Calculated properties

CsRbLi2Se2 (P4mm) was studied in HSE (remark: without LO-TO splitting), where its highest zone-center phonon frequency equals 353 cm-1.

TiCo4Cu3 (I4/mmm) (constrained to the TiCo4Al3 lattice) was studied in SOGGA, where its density of states within about 0.2 eV of the Fermi level equals 1.077 states/eV per atom, its spin polarisation near the Fermi level equals -73.96 % and its largest spin moment on one atom equals 0.897 μB.

LiNbO3-type zinc metagermanate (R3c) was studied in GGA-PBEsol, where its mean lattice thermal conductivity at 300 K equals 9.834 W/(m K), its lattice thermal conductivity across the c axis at 300 K equals 9.713 W/(m K), its lattice thermal conductivity along the c axis at 300 K equals 10.07 W/(m K) and its mean lattice thermal conductivity at 300 K with a single isotope of each element equals 10.02 W/(m K).

Within HSE, ordered Mg0.5Cd0.5Te (P-4m2) is found to have a computed band gap of 2.3 eV.

Within PET-OMat-S (machine-learned potential), IrCo4 (R-3m) is found to have a bulk modulus of 206 GPa.

Ag5Pd (R32) was studied in PET-MAD-S 1.6 (machine-learned potential) (remark: without LO-TO splitting), where its highest zone-center phonon frequency equals 171 cm-1.

Sr2GeN2F2 (P-3m1) was studied in r²SCAN+D3(BJ) (remark: doubtful), where its hole mass (harmonic mean over directions) equals 3.905 m_e.

Ni5PtCu4Ga2 (C2/m) was studied in r²SCAN, where its volume equals 12 Å³/atom.

Ag2HgSnS4 (I-42m) (-0.5% [001] uniaxial strain) was studied in HSE, where its volume equals 25 Å³/atom.

Within GGA-PBEsol, L11 PtPd (R-3m) is found to have an elastic constant C13 of 184.8 GPa, an elastic constant C33 of 365.6 GPa, an elastic constant C44 of 54.36 GPa, a Poisson's ratio (Hill average) of 0.373, a longitudinal speed of sound in a polycrystal of 4.490 km/s and a transverse speed of sound in a polycrystal of 2.023 km/s.

Within r²SCAN+rVV10, tin sesquiselenide (R-3m) (remark: without LO-TO splitting) is found to have a highest zone-center phonon frequency of 217 cm-1.

PbSi5C6 (Pmm2) was studied in GGA-PBEsol, where its transverse speed of sound in a polycrystal equals 5.491 km/s and its elastic Debye temperature equals 801.9 K.

SiSbH (P3m1) was studied in PBEsol+D3(BJ) (remark: doubtful: it relaxed to a cell whose proportions differ from the given one's by over 8%), where its mean electron effective mass equals 0.23 m_e.

CaZn2Si2 (P6_3/mmc) was studied in LDA, where its formation energy equals -0.1 eV/atom.

Within r²SCAN, K2PdO3 (C2/m) (remark: doubtful) is found to have a mean electronic relative permittivity of 5.923 and a long-wavelength refractive index (mean over directions) of 2.434.

Cu3VS3Se (R3m) (-0.75% [11-20] uniaxial strain) was studied in r²SCAN, where its computed band gap equals 1.1 eV.

Within HSE, Mg2Zn2CdO5 (Cm) is found to have a hole mass (harmonic mean over directions) of 1.293 m_e, a shear modulus (Hill average) of 41.66 GPa, a Young's modulus (Hill average) of 112.7 GPa, a highest zone-centre vibration of the computed cell of 590.8 cm⁻¹, an energy of mixing from Mg2Zn3O5 and Mg2Cd3O5 in the Imm2 structure of 5.067 meV/atom and a Poisson's ratio (Hill average) of 0.352.

infinite-layer SrCuO2 (P4/mmm) (+2.25% axial strain along [100] at fixed cross-section) was studied in GGA-PBEsol, where its lowest optical phonon at the zone centre (negative if imaginary) equals 142.0 cm⁻¹.

Within HSE, Cd4PbTe5 (R3m) is found to have a computed band gap of 1.6 eV.

ordered In0.2Al0.8P (R3m) was studied in PBEsol+D3, where its volume equals 21 Å³/atom.

Within rVV10, ZnSbP (P3m1) (constrained to the HgSbP lattice) (remark: without LO-TO splitting) is found to have a highest zone-center phonon frequency of 306 cm-1.

Within GGA-PBEsol, Rb2Cs2OBr2 (I4/mmm) is found to have a volume of 40 Å³/atom.

Experiment gives CaWO4 (I41/a) a volume of 13.03 Å³/atom (diffraction). tetragonal calcium tungstate was studied in optB88-vdW, where its volume equals 13 Å³/atom.

Al4GaSb4As (Imm2) was studied in r²SCAN, where its hole mass (harmonic mean over directions) equals 0.185 m_e.

Al4N3As (Cm) was studied in LDA, where its volume equals 13 Å³/atom.

germanium disulfide (I-42d) ((110) in-plane biaxial strain of +2.4%) was studied in r²SCAN, where its lowest optical phonon at the zone centre (negative if imaginary) equals 94.36 cm⁻¹.

Hf2GeN (P6_3/mmc) was studied in SevenNet-l3i5 (machine-learned potential), where its bulk modulus equals 179 GPa.

CdSiN2 (I-42d) ((001) in-plane biaxial strain of -2.4%) was studied in optB88-vdW, where its computed smallest direct gap equals 2.488 eV.

La4SnS3 (I4/mmm) was studied in HSE, where its computed band gap equals 0.0 eV.

Within LDA, Cd2SiGePSbAs2 (P1) is found to have a hole mass (harmonic mean over directions) of 0.076 m_e and a highest zone-centre vibration of the computed cell of 440.3 cm⁻¹.

Within LDA, LaIn2SbTe6 (Pm) is found to have a volume of 35 Å³/atom.

As measured, unstrained CeO2 (cubic fluorite, Fm-3m) has a smallest direct gap of 3.27 eV (powder, UV-vis absorption). ceria (CeO2) (biaxially strained by -2.4% in the (001) plane, cell otherwise fixed) was studied in HSEsol, where its computed smallest direct gap equals 3.918 eV.